According to r2SCAN+rVV10, (C2H8N)2(Br2)Br2 in P-1 has a crystallographic density D_x of 2.27 g/cm³, an energy relative to competing phases of 93 meV per atom and an atomisation energy per atom of 3.52 eV/atom. According to PBE+U, CsMn2F6 in Imma has a volume per atom of 18 Å³ per atom. At the PBE level, ytterbium monotelluride (YbTe) in F-43m shows a volume per atom of 44 Å³ per atom. Measurements on YbTe (Fm-3m) find a volume of 32.25 Å³/atom (diffraction). According to r2SCAN+rVV10, TeI2Br2 in P-1 has a crystallographic density D_x of 4.71 g/cm³, an energy relative to competing phases of 6 meV per atom and an atomisation energy per atom of 1.91 eV/atom. According to HSE06, NiRb2F5 in P4/mmm has a calculated bandgap of 3.7 eV. At the HSE06 level, Cs2KZn3As3 in P63/mcm shows a calculated bandgap of 1.1 eV. At the r²SCAN level, GaMnSr2O5 in Pmn2_1 shows a total magnetic moment per atom of 0.0 μB/atom. At the r²SCAN level, PtCo7 in Fmm2 shows a volume per atom of 11 Å³ per atom. According to r²SCAN, NbVInC in P-3m1 has a volume per atom of 15 Å³ per atom. According to r2SCAN+U, K2Co(SeO3)2 in C2/m has a crystallographic density D_x of 3.47 g/cm³ and an energy relative to competing phases of 112 meV per atom. At the PBE level, VOBr in Pmmn shows a crystallographic density D_x of 3.96 g/cm³, an energy relative to competing phases of 52 meV per atom, an atomisation energy per atom of 4.91 eV/atom and a density of states at the Fermi level of 0.85 per eV per atom. In the lab, it shows a density of 4.53 g/cm³ (X-ray density). At the HSE06 level, manganese hexafluorozirconate (MnZrF6) in R-3 shows a spin-alignment-induced bandgap narrowing in HSE06 of 0.26 eV and an E_g (HSE06, FM) of 5.68 eV. According to r²SCAN, Re4BC in P-6m2 has a bulk modulus B_0 of 400 GPa. At the r2SCAN+rVV10 level, PbC6ClF in P1 shows a shear modulus of elasticity of 49 GPa and an elastic modulus of 123 GPa. According to HSE06, CdNa2Se2 in Ibam has a volume per atom of 27 Å³ per atom. At the vdW-DF3-opt2 level, brucite Mg(OH)2 in P-3m1 shows an exfoliation energy (E_exf) of 31.5 meV Å⁻². At the HSE06 level, GaBiO3 in R3c shows a calculated bandgap of 4.4 eV. At the r²SCAN level, Mg3ScN3 in R-3 shows a formation energy per atom of -1.1 eV/atom. According to r²SCAN, Al2YbGe2 in P-3m1 has a formation energy per atom of -0.5 eV/atom. At the PBE level, perovskite AlSc3N shows a shear modulus of elasticity of 86 GPa and an elastic modulus of 205 GPa. Measurements on it find a Young's modulus of 249 GPa (cubic). According to r²SCAN, Ba2Bi2O7 in Imma has a formation energy per atom of -1.8 eV/atom. At the r²SCAN level, Nb7Hf2B2C9 in Cmmm shows a formation energy per atom of -0.7 eV/atom. At the r2SCAN+rVV10 level, MoTaN in P4/nmm shows a total magnetic moment per atom of 0.0 μB/atom. At the HSE06 level, CuTe2Cl in P2_1/c shows a calculated bandgap of 1.2 eV. In the lab, it shows an optical gap of 1.2 eV (single crystal, 298 K, spectral reflectance).